DFT results

We ran CHGNet 0.3.0 (machine-learned potential) on hexagonal AlInTi4O2 in P-6m2 and found that its mean atomic volume is 14.1 A^3/atom.

When MgCd2ZnS4 in P3m1 (+0.8% uniaxial strain along [11-20]) is calculated with PET-OMat-S (machine-learned potential), the mean atomic volume is 23.9 A^3/atom.

When monoclinic NbTaO5 in P2/m is calculated with DFT (PBEsol), the mean atomic volume is 12.3 A^3/atom.

When cubic double perovskite strontium chromium rhenium oxide (ε_biax = -0.5% in the (001) plane) is calculated with MACE-MPA-0 (machine-learned potential), the mean atomic volume is 12.4 A^3/atom.

We ran MEAM (force field) on hexagonal CuCo5 in P-62m (+2.4% [1-100] uniaxial strain) and found that its mean atomic volume is 11.4 A^3/atom.

We ran DFT (PBE) on cubic Ta4N in Pm-3m and found that its mean atomic volume is 15.8 A^3/atom.

Measurements on Cd2AgAu (Fm-3m) find a volume of 18.35 Å³/atom (diffraction). When cubic Cd2AgAu in Fm-3m is calculated with PBE+D3(BJ), the mean atomic volume is 18.4 A^3/atom.

When trigonal In2NAs in P3m1 is calculated with DFT (PBE), the mean atomic volume is 22.8 A^3/atom.

When tetragonal Ni2Mn in I4/mmm is calculated with DFT (PBEsol) (remark: not the ground state), the mean atomic volume is 10.3 A^3/atom.

Experiment gives unstrained Sc7Cl10 (C2/m) a volume of 23.71 Å³/atom (diffraction). We ran DFT (PBEsol) on monoclinic heptascandium decachloride in C2/m (ε_biax = -1.5% in the (001) plane) and found that its mean atomic volume is 23.1 A^3/atom.

As measured, Ni3Fe (Pm-3m) has a volume of 11.14 Å³/atom (diffraction). We ran DFT (PBEsol) on L12 Ni3Fe in Pm-3m and found that its mean atomic volume is 10.6 A^3/atom.

We ran DFT (PBEsol) on hexagonal ordered Si0.5Sn0.5 in P63mc and found that its mean atomic volume is 26.8 A^3/atom.

In experiments on FeCo (Pm-3m), the volume is 11.66 Å³/atom (diffraction). We ran AM05 on B2 FeCo in Pm-3m and found that its mean atomic volume is 10.9 A^3/atom.

We ran DFT (PBE) on BaCuCoAs2 in I-4m2 (-2% biaxial strain in the (001) plane) and found that its mean atomic volume is 20.6 A^3/atom.

When H2MnFeO4 in Pmc21 (-1% uniaxial strain along [010]) is calculated with DFT (r2SCAN), the mean atomic volume is 8.4 A^3/atom.

When orthorhombic WTiSi4 in F222 is calculated with DFT (PBEsol), the mean atomic volume is 13.6 A^3/atom.

We ran DFT (PBE) on rhombohedral ZnSnTe2 in R-3m and found that its mean atomic volume is 28.1 A^3/atom.

We ran SevenNet-l3i5 (machine-learned potential) on monoclinic Al2AsN in Cm (ε_biax = -1% in the (010) plane) and found that its mean atomic volume is 15.7 A^3/atom.

When trigonal ordered SnS0.6Se1.4 in P3m1 (ε_biax = +1.5% in the (0001) plane) is calculated with SevenNet-0+D3(BJ) (machine-learned potential) (remark: doubtful: it relaxed to a cell whose proportions differ from the given one's by over 8%), the mean atomic volume is 24.1 A^3/atom.

We ran DFT-LDA on rhombohedral Nb3Ti4ZrN8 in R3m and found that its mean atomic volume is 9.9 A^3/atom.

In the lab, unstrained KNbO3 (P4mm) shows a volume of 12.98 Å³/atom (diffraction). We ran MACE-MPA-0 (machine-learned potential) on rhombohedral KNbO3 in R3m (+1% uniaxial strain along [11-20]) and found that its mean atomic volume is 13.8 A^3/atom.

When rhombohedral ZnMgGe2O6 in R3 is calculated with DFT (r2SCAN), the mean atomic volume is 9.8 A^3/atom.

We ran DFT (PBEsol) on tetragonal Pt6CoFe in P4mm and found that its mean atomic volume is 14.2 A^3/atom.

When monoclinic Ga2B2AsSb3 in Pm is calculated with DFT (PBEsol), the mean atomic volume is 21.8 A^3/atom.